Calculated properties

Q: What does PET-OMAD-S (machine-learned potential) give for B3 C1 V2 W2 in Cm, no. 8?
A: The modulus of rigidity (Hill average) is 195.4 GPa, the Hill Young's modulus EH is 484.0 GPa, the frequency of the highest optical mode at Γ in the computed cell is 717.7 cm^-1, the VRH Poisson's ratio is 0.238, the aggregate compressional wave velocity VP is 7.080 km/s and the aggregate shear-wave velocity VS is 4.149 km/s.

Q: What does PBEsol give for Sr2CrNbO6 in Fm-3m (remark: not the ground state)?
A: The modulus of rigidity (Hill average) is 106.0 GPa, the Hill Young's modulus EH is 266.1 GPa, the elastic stiffness c11 is 350.6 GPa, the elastic stiffness c12 is 97.28 GPa, the elastic stiffness c44 is 94.01 GPa and the largest local spin magnetic moment μ_spin is 2.592 μB.

Task: estimate the MACE-MPA-0 (machine-learned potential) result for Ti2FePdSb2 in I-42d.
Answer: modulus of rigidity (Hill average) 50.43 GPa, Hill Young's modulus EH 135.2 GPa, elastic stiffness c11 210.2 GPa, elastic stiffness c12 104.3 GPa, elastic stiffness c13 101.3 GPa and elastic stiffness c33 236.6 GPa

Q: What does EAM (force field) give for Al1 Cu1 Pt1 in F-43m, no. 216?
A: The modulus of rigidity (Hill average) is 5.83 GPa, the Hill Young's modulus EH is 17.25 GPa, the elastic stiffness c11 is 159.1 GPa, the elastic stiffness c12 is 128.2 GPa, the elastic stiffness c44 is 2.62 GPa and the VRH Poisson's ratio is 0.479.

Q: What does PET-MAD-S 1.6 (machine-learned potential) give for As2 Cs1 K1 Mg2 in P4mm, no. 99?
A: The modulus of rigidity (Hill average) is 15.76 GPa, the Hill Young's modulus EH is 37.49 GPa, the elastic stiffness c11 is 62.25 GPa, the elastic stiffness c12 is 3.97 GPa, the elastic stiffness c13 is 11.46 GPa and the elastic stiffness c33 is 20.97 GPa.

Q: What does PBEsol give for wurtzite CdSe in P63mc?
A: The modulus of rigidity (Hill average) is 14.89 GPa, the Hill Young's modulus EH is 40.79 GPa, the elastic stiffness c11 is 73.30 GPa, the elastic stiffness c12 is 44.78 GPa, the elastic stiffness c13 is 37.94 GPa and the elastic stiffness c33 is 82.32 GPa.
Measurements on it find a shear modulus of 15.3 GPa, a Young's modulus of 42 GPa, a C11 of 74.9 GPa (wurtzite, single crystal, 298 K, adiabatic), a C12 of 46.09 GPa (wurtzite, single crystal, 298 K, adiabatic), a C13 of 39.3 GPa (at room temperature, on a single crystal) and a C33 of 84.3 GPa.

Task: estimate the PET-OMat-S (machine-learned potential) result for chalcopyrite CuInS2 in I-42d.
Answer: modulus of rigidity (Hill average) 24.74 GPa, Hill Young's modulus EH 65.81 GPa, elastic stiffness c11 82.89 GPa, elastic stiffness c12 54.34 GPa, elastic stiffness c13 55.45 GPa and elastic stiffness c33 84.13 GPa

Q: What does PET-OMat-S (machine-learned potential) give for Co4 Ge1 Ni3 Ru1 Si3 in Pm, no. 6?
A: The modulus of rigidity (Hill average) is 83.78 GPa, the Hill Young's modulus EH is 221.3 GPa, the frequency of the highest optical mode at Γ in the computed cell is 412.1 cm^-1, the ΔH_mix relative to Ru4Co4Si3Ge (Pm) and Ni4Co4Si3Ge (Pm) is 7.275 meV/atom, the VRH Poisson's ratio is 0.321 and the aggregate compressional wave velocity VP is 6.234 km/s.

Task: estimate the SevenNet-0 (machine-learned potential) result for Al2 Ge1 Sn1 Sr3 in Imm2, no. 44.
Answer: modulus of rigidity (Hill average) 13.82 GPa, Hill Young's modulus EH 36.30 GPa, VRH Poisson's ratio 0.314, aggregate compressional wave velocity VP 3.577 km/s, aggregate shear-wave velocity VS 1.864 km/s and Debye temperature from elastic wave velocities 199.2 K

Task: estimate the PET-OMat-S (machine-learned potential) result for B6 C3 La2 Pu1 in R-3m, no. 166 (remark: not the ground state).
Answer: modulus of rigidity (Hill average) 97.88 GPa, Hill Young's modulus EH 240.3 GPa, elastic stiffness c11 340.9 GPa, elastic stiffness c12 69.49 GPa, elastic stiffness c13 69.66 GPa and elastic stiffness c33 239.7 GPa

Task: estimate the SevenNet-0 (machine-learned potential) result for Ni1 Pt4 Ru1 in Amm2, no. 38.
Answer: modulus of rigidity (Hill average) 54.84 GPa, Hill Young's modulus EH 152.6 GPa, frequency of the highest optical mode at Γ in the computed cell 182.2 cm^-1, ΔH_mix relative to RuNi5 (Amm2) and RuPt5 (Amm2) -16.26 meV/atom, VRH Poisson's ratio 0.391 and aggregate compressional wave velocity VP 4.149 km/s

Task: estimate the MACE-MPA-0 (machine-learned potential) result for strontium metatantalate (SrTa2O6) in C2/m, no. 12.
Answer: modulus of rigidity (Hill average) 46.60 GPa, Hill Young's modulus EH 120.0 GPa, VRH Poisson's ratio 0.288, aggregate compressional wave velocity VP 4.846 km/s, aggregate shear-wave velocity VS 2.645 km/s and Debye temperature from elastic wave velocities 355.2 K

Task: estimate the PET-OMat-S (machine-learned potential) result for Co2 Cu3 Ni4 Pt1 in C2, no. 5.
Answer: modulus of rigidity (Hill average) 76.99 GPa, Hill Young's modulus EH 202.9 GPa, frequency of the highest optical mode at Γ in the computed cell 276.8 cm^-1, ΔH_mix relative to CoNi2Cu2 (Imm2) and CoNi2Pt2 (Imm2) -12.48 meV/atom, VRH Poisson's ratio 0.318 and aggregate compressional wave velocity VP 5.224 km/s

Q: What does HSE06 give for Be1 Cd1 Se1 Te3 Zn2 in Cm, no. 8?
A: The modulus of rigidity (Hill average) is 23.66 GPa, the Hill Young's modulus EH is 61.22 GPa, the ΔH_mix relative to BeZn3SeTe3 (Cm) and BeCd3SeTe3 (Cm) is 10.94 meV/atom, the VRH Poisson's ratio is 0.294, the aggregate compressional wave velocity VP is 3.857 km/s and the aggregate shear-wave velocity VS is 2.084 km/s.

Q: What does PET-OMAD-S (machine-learned potential) give for Ti1 W6 in R-3, no. 148?
A: The modulus of rigidity (Hill average) is 101.7 GPa, the Hill Young's modulus EH is 270.3 GPa, the elastic stiffness c11 is 400.9 GPa, the elastic stiffness c12 is 193.1 GPa, the elastic stiffness c13 is 192.9 GPa and the elastic stiffness c33 is 400.4 GPa.

Task: estimate the HSE06 result for B1 C1 In2 Ni2 Rh4 in I4/mmm, no. 139.
Answer: modulus of rigidity (Hill average) 59.52 GPa, Hill Young's modulus EH 163.6 GPa, frequency of the highest optical mode at Γ in the computed cell 717.4 cm^-1, ΔH_mix relative to Rh2NiInB (P4/mmm) and Rh2NiInC (P4/mmm) 0.697 meV/atom, VRH Poisson's ratio 0.374 and aggregate compressional wave velocity VP 5.420 km/s

Task: estimate the PET-OMat-S (machine-learned potential) result for LaMn3Ge2 in P63/mmc.
Answer: modulus of rigidity (Hill average) 45.84 GPa, Hill Young's modulus EH 117.4 GPa, elastic stiffness c11 156.4 GPa, elastic stiffness c12 97.37 GPa, elastic stiffness c13 37.79 GPa and elastic stiffness c33 152.0 GPa

Q: What does PET-OMat-S (machine-learned potential) give for FeCo7 in P-6m2?
A: The modulus of rigidity (Hill average) is 83.85 GPa, the Hill Young's modulus EH is 206.4 GPa, the elastic stiffness c11 is 265.6 GPa, the elastic stiffness c12 is 102.0 GPa, the elastic stiffness c13 is 42.62 GPa and the elastic stiffness c33 is 252.3 GPa.

Q: What does r2SCAN give for Cd2SnPbP4 in I-4?
A: The modulus of rigidity (Hill average) is 29.05 GPa, the Hill Young's modulus EH is 75.13 GPa, the ΔH_mix relative to CdSnP2 (I-42d) and CdPbP2 (I-42d) is 0.752 meV/atom, the VRH Poisson's ratio is 0.293, the aggregate compressional wave velocity VP is 4.316 km/s and the aggregate shear-wave velocity VS is 2.335 km/s.

Task: estimate the MACE-MPA-0 (machine-learned potential) result for YCoSb2 in P4/nmm.
Answer: modulus of rigidity (Hill average) 41.04 GPa, Hill Young's modulus EH 104.6 GPa, elastic stiffness c11 137.7 GPa, elastic stiffness c12 60.23 GPa, elastic stiffness c13 48.03 GPa and elastic stiffness c33 114.0 GPa

Task: estimate the PET-MAD-S 1.6 (machine-learned potential) result for In1 S1 Sb1 Sn1 in R3m, no. 160.
Answer: modulus of rigidity (Hill average) 11.45 GPa, Hill Young's modulus EH 30.78 GPa, elastic stiffness c11 66.47 GPa, elastic stiffness c12 50.15 GPa, elastic stiffness c13 12.73 GPa and elastic stiffness c33 39.43 GPa

Task: estimate the PBEsol result for Hg1 Pb1 S1 Se1 in P3m1, no. 156.
Answer: modulus of rigidity (Hill average) 14.99 GPa, Hill Young's modulus EH 40.82 GPa, elastic stiffness c11 74.61 GPa and elastic stiffness c12 33.98 GPa

Q: What does PBEsol give for BaCaAg2As2 in P-3m1?
A: The modulus of rigidity (Hill average) is 33.35 GPa, the Hill Young's modulus EH is 83.59 GPa, the elastic stiffness c11 is 131.6 GPa, the elastic stiffness c12 is 47.93 GPa and the elastic stiffness c13 is 31.01 GPa.

Q: What does PET-OMat-S (machine-learned potential) give for Cr1 Fe2 Nb2 Ru1 in C2/m, no. 12?
A: The modulus of rigidity (Hill average) is 64.83 GPa, the Hill Young's modulus EH is 172.4 GPa, the frequency of the highest optical mode at Γ in the computed cell is 323.8 cm^-1, the ΔH_mix relative to Nb2CrFe3 (R-3m) and Nb2CrRu3 (R-3m) is -9.131 meV/atom, the VRH Poisson's ratio is 0.330 and the aggregate compressional wave velocity VP is 5.336 km/s.

Task: estimate the MACE-MPA-0 (machine-learned potential) result for In1 K1 Se1 in Cmcm, no. 63.
Answer: modulus of rigidity (Hill average) 10.73 GPa, Hill Young's modulus EH 27.46 GPa, VRH Poisson's ratio 0.280, aggregate compressional wave velocity VP 2.997 km/s, aggregate shear-wave velocity VS 1.657 km/s and Debye temperature from elastic wave velocities 171.4 K

Q: What does EAM (force field) give for Al4 Cu1 Ti5 in P4/mmm, no. 123?
A: The modulus of rigidity (Hill average) is 25.67 GPa, the Hill Young's modulus EH is 69.22 GPa, the elastic stiffness c11 is 133.7 GPa, the elastic stiffness c12 is 44.18 GPa, the elastic stiffness c13 is 64.25 GPa and the elastic stiffness c33 is 82.77 GPa.

Q: What does PBEsol give for Br2 Cl4 Cs2 Hf1 in C2/m, no. 12?
A: The modulus of rigidity (Hill average) is 5.15 GPa, the Hill Young's modulus EH is 13.45 GPa, the VRH Poisson's ratio is 0.306, the aggregate compressional wave velocity VP is 2.061 km/s and the aggregate shear-wave velocity VS is 1.090 km/s.

Q: What does PBEsol give for chalcopyrite CdGeP2 in I-42d?
A: The modulus of rigidity (Hill average) is 37.31 GPa, the Hill Young's modulus EH is 95.98 GPa, the elastic stiffness c11 is 111.0 GPa, the elastic stiffness c12 is 57.13 GPa, the elastic stiffness c13 is 59.26 GPa and the elastic stiffness c33 is 101.2 GPa.

Q: What does PET-OMat-S (machine-learned potential) give for Co2 Ni1 Pt2 in Amm2, no. 38?
A: The modulus of rigidity (Hill average) is 90.39 GPa, the Hill Young's modulus EH is 232.3 GPa, the frequency of the highest optical mode at Γ in the computed cell is 242.1 cm^-1, the ΔH_mix relative to Co2Pt3 (I4/mmm) and Co2Ni3 (I4/mmm) is -5.550 meV/atom, the VRH Poisson's ratio is 0.285 and the aggregate compressional wave velocity VP is 4.550 km/s.

Q: What does SevenNet-0 (machine-learned potential) give for Ir2 Se3 Te3 V1 in Cm, no. 8?
A: The modulus of rigidity (Hill average) is 21.76 GPa, the Hill Young's modulus EH is 58.78 GPa, the frequency of the highest optical mode at Γ in the computed cell is 212.7 cm^-1, the ΔH_mix relative to VIr2Te6 (C2/m) and VIr2Se6 (C2/m) is 8.055 meV/atom, the VRH Poisson's ratio is 0.351 and the aggregate compressional wave velocity VP is 3.314 km/s.

Q: What does PET-OMAD-S+D3(BJ) (machine-learned potential) give for ZrPtSSe3 in Pm?
A: The modulus of rigidity (Hill average) is 29.21 GPa, the Hill Young's modulus EH is 74.26 GPa and the VRH Poisson's ratio is 0.271.

Task: estimate the MEAM (force field) result for Co1 Fe1 Mn2 in R3m, no. 160.
Answer: modulus of rigidity (Hill average) 49.72 GPa, Hill Young's modulus EH 135.4 GPa, elastic stiffness c11 247.8 GPa, elastic stiffness c12 125.8 GPa, elastic stiffness c13 113.2 GPa and elastic stiffness c33 268.0 GPa